Formula, Symmetry, System, measured, Theory, Remark, Theoretical smallest direct gap [eV]
ordered CsGeBr1.5I1.5, Pmmm, at 1.5 GPa, -, DFT-PBE, -, 0.257
ordered Ge0.5Si0.5O2, C222_1, -, -, HSE06@PBE, -, 6.318
alpha-quartz SiO2, P3_221, +1.2% isotropic strain within the (10-10) plane, "unstrained SiO2 (P42/mnm): optical gap = 8.75 eV (single crystal, 290 K, optical absorption threshold)", HSE06@PBE, -, 7.669
ordered ZnTe0.75S0.25, Cm, "+3% strain along [010], no Poisson relaxation", -, HSE06@PBE, -, 1.400
ordered Cd0.5Zn0.5Cl2, I-4, "(100)-plane biaxial strain: -1.5%, cell clamped out of plane", -, HSE06@PBE, -, 4.968
ordered CuIn0.5Ga0.5O2, P-6m2, -, -, DFT-PBEsol, -, 0.733
HfSnO4, Cmmm, -0.5% uniaxial deformation along [010], -, DFT (LDA), -, 2.009
YScGaN3, P3m1, +2% uniaxial deformation along [11-20], -, DFT-HSE06, -, 2.903
fluorite CeO2, -, -, "smallest direct gap = 3.37 eV (fluorite, powder, diffuse reflectance)", PBE0, -, 4.356
Na4ZrCO6, C2, +3% isotropic strain within the (010) plane, -, PBE0@PBE, -, 5.780
BSbO4, P3121, -, -, DFT-r2SCAN, -, 3.145
ordered W0.75Mo0.25Te2, P-6m2, -, -, r²SCAN+rVV10, -, 0.971
gamma-Ca2SiO4, Pnma, -1.5% isotropic strain within the (001) plane, -, HSE06@PBE, -, 6.172
InN, -, +2% isotropic strain within the (0001) plane, unstrained InN (P63mc): band gap = 0.7 eV (photoluminescence), HSEsol, "doubtful: the step to a band edge, which was taken from another method's bands, may not hold here", 0.529
ordered Sn0.25Si0.75O2, Immm, +1.5% isotropic strain within the (010) plane, -, DFT-HSE06, -, 5.175
Sb3GaSe4Te2, -, "sheet, +1.5% biaxial strain in its plane", -, DFT-PBE, -, 0.482
Pb2ZrSnO6, P4/mmm, -, -, DFT-r2SCAN, -, 2.939
ordered Sn0.4Si0.6, C2/m, -, -, HSE06@PBE, -, 0.830
LaHf2TaO8, I-4, using the LuHf2TaO8 cell parameters, -, SCAN, -, 4.432
ordered In0.25Ga0.75Se0.25S0.75, P3m1, "(0001)-plane biaxial strain: +1.6%, cell clamped out of plane", -, HSE06@PBE, -, 1.591
Sc3BiO6, R3, +1.5% uniaxial strain along [0001], -, DFT-HSE06, -, 4.261
alpha-GeTe, R3m, -, -, HSE06@PBE, -, 0.762
B3 ZnO, -, +2% isotropic strain within the (111) plane, "unstrained ZnO (zinc blende, F-43m): band gap = 3.27 eV", HSE06@PBE, -, 2.221
Al4SbAs3, P-43m, -, -, DFT-r2SCAN, -, 1.079